Computed values

Formula, Space group, System, Theory, Result, experiment
cubic perovskite cesium calcium fluoride, "Pm-3m, no. 221", -, GGA-PBEsol, D_calc 4.197 g/cm^3; average distance from each atom to its closest neighbor 2.435 angstrom; a-axis lattice constant 4.498 angstrom; mean bond length between the Ca site and its 6 nearest neighbours 2.249 angstrom, "a = 4.522 Å (perovskite, cubic or pseudocubic cell)"
Ruddlesden-Popper Sr2TiO4, I4/mmm, -, PBE0, theoretical bandgap 4.24 eV, "band gap = 3.5 eV (powder, UV-Vis against BaSO4)"
rhombohedral aluminum carbide, -, -, PET-OMat-S (machine-learned potential), lowest Γ-point phonon frequency excluding acoustic modes (imaginary reported as negative) 160.5 cm^-1; orientation-averaged phonon thermal conductivity at 300 K 22.43 W/m·K; κ_L perpendicular to c at 300 K 23.73 W/m·K; c-axis lattice thermal conductivity at 300 K 19.83 W/m·K; mean κ_lat of the monoisotopic crystal at T = 300 K 22.48 W/m·K, -
rutile iridium oxide, -, "biaxially strained by +2.4% in the (001) plane, cell otherwise fixed", MACE-MPA-0 (machine-learned potential), ΔE vs. the undeformed cell 20.10 meV/atom; mean in-plane stress σ_∥ (positive = tensile) 11.45 GPa, -
zinc-blende GaSb, F-43m, +2.25% uniaxial strain along [111], GGA-PBEsol, bulk modulus 49 GPa, "unstrained GaSb (zincblende, F-43m): bulk modulus = 56 GPa"
cubic LiNaO, "F-43m, no. 216", -, GGA-PBEsol, highest Γ-point phonon frequency of the simulation cell 471.3 cm^-1, -
hexagonal hafnium diboride, -, -, r²SCAN, out-of-plane (c-axis) ρλ product 23.19 10⁻¹⁶ Ω m², -
rhombohedral dibarium nitride, "R-3m, no. 166", -, optB88-vdW, lowest Γ-point phonon frequency excluding acoustic modes (imaginary reported as negative) 65.67 cm^-1, -